When SrO2 (I4/mmm) is measured, the volume is 13.76 Å³/atom (diffraction). With hybrid DFT (HSE06), we obtain for SrO₂ (I4/mmm) a V/N of 14 Å3/atom.
In the lab, unstrained CaZrO3 (orthorhombic perovskite, Pnma) shows a refractive index of 2.05 (at 589 nm, least principal value). Calculations on orthorhombic CaZrO₃ (+0.8% uniaxial strain along [010]) with hybrid DFT (HSE06) yield an onset energy of strong light absorption (abs. coeff. 10/μm) of 5.910 eV, an optical reflectance for 589 nm light of 11.28 %, a n(589 nm) of 2.011, an imaginary refractive index (589 nm) of 0.000, a n(193 nm) of 2.798 and an imaginary refractive index (193 nm) of 0.466.
Calculations on Pt₂ZnSi₂ (C2/m) with DFT (r2SCAN) yield a V/N of 16 Å3/atom.
Calculations on Y3PdAg2 (P4/mmm) with WC (remark: doubtful: it includes the strain energy of another functional's geometry) yield an enthalpy of formation of -0.5 eV/atom.